Computed values

Mo2Rh5Co (Amm2), neutral Mo vacancy (site 2 of 2), 32-atom cell; PBEsol (remark: doubtful); N(E) within ~0.4 eV of EF: 0.872 states/eV per atom; DOS spin polarization near EF: -1.67 %; net μ_spin per cell: 0.427 μB; largest single-site spin moment (m_max): 1.020 μB
intermetallic YNiCuZn (R3m), neutral zinc vacancy, simulation box of 32 atoms; r2SCAN; N(E) within ~0.4 eV of EF: 0.536 states/eV per atom
Ru5Rh (R32), (10-10) surface, 5.4 Å film; r2SCAN; N(E) within ~0.2 eV of EF: 1.510 states/eV per atom
BiSeI (bismuth selenoiodide) (Pnma); HSE06@PBE; calculated band-gap energy: 2.2 eV [experimental value: band gap 1.29 eV (powder, diffuse reflectance)]